Simulation summary

At the PET-OMat-S+D3(BJ) (machine-learned potential) level, Hg3SeTe4Zn2 [#8] shows a volume per atom of 31.0 A^3/atom.
At the GGA-PBEsol level, the (110) surface of B2 MoW (13.3 Å thick film) shows an avg. NN distance r_NN of 2.671 Å, a film thickness t from the outermost nuclear positions of 11.00 Å and a closest atom–atom distance of 2.633 Å.
According to PET-OMat-S (machine-learned potential), the (001) surface of F2LiRb [#15] (3.9 Å thick film) has a surface formation energy of 0.36 J/m^2.
At the SevenNet-l3i5 (machine-learned potential) level, CoNiO3 [#161] shows an aggregate shear-wave velocity V_S of 2.521 km s⁻¹ and a θ_D from the mean sound velocity of 405.5 K.
At the rev-vdW-DF2 level, GeS2Sn [#26] shows a calculated bandgap of 0.92 eV.
At the HSE06@PBE level, the (010) surface of CdHgMgTe3 [#44] (6.9 Å thick film) shows an electron affinity of 3.63 eV.
At the MS2 level, the (100) surface of theta-Al2O3 (17.4 Å thick film) (remark: doubtful: it includes the strain energy of another functional's geometry) shows a surface formation energy of 0.77 J/m^2. Experimentally, Al2O3 (phase not stated) has a mean surface energy of 0.905 J/m² (polycrystal).
At the GGA-PBE level, a (100)-oriented slab of PdSn (~9 Å thick, outermost Sn replaced by Ge) shows a DOS near E_F (about ±0.2 eV) of 0.421 states/eV per atom.
According to r²SCAN, tetragonal MoNiO6Sr2 has a highest spin moment of any atom of 1.661 μ_B. Experiment gives it an ordered moment of 1.88 μB (for Ni, 20 K, neutron powder diffraction).
At the r2SCAN0 level, a neutral S vacancy (site 3 of 3) in SnGeS3Se [P3m1] (24-atom cell) shows a calculated widest band gap in the vicinity of the Fermi level of 1.516 eV and a calculated E_LUMO − E_HOMO of 1.516 eV.
According to r²SCAN, Pb substituting for Bi (4-fold site) in Pt2Bi3 [P63/mmc] (16.7% Pb) has a DOS near E_F (about ±0.4 eV) of 0.482 states/eV per atom.
According to GGA-PBEsol, chromium-site aluminum in CrCuS2 [#160] (1 of 7 replaced) has a net μ_spin per cell of 18 μ_B and a highest spin moment of any atom of 2.810 μ_B.
According to PBE+D3, InMg6Zn5 [#44] (remark: doubtful: it includes the strain energy of another functional's geometry) has an enthalpy of formation of -0.01 eV per atom.
According to GGA-PBE, C5N3Nb4Ta3V [#8] has a DOS near E_F (about ±0.4 eV) of 0.581 states/eV per atom.
At the GGA-PBE level, the (11-20) surface of TaCo2Cu [P3m1] (4.0 Å film) shows a calculated bandgap of 0.00 eV.
At the PBE+D3 level, a freestanding sheet of 3R-InSe (2-layer stack) shows an ionization potential (IP) of 5.61 eV.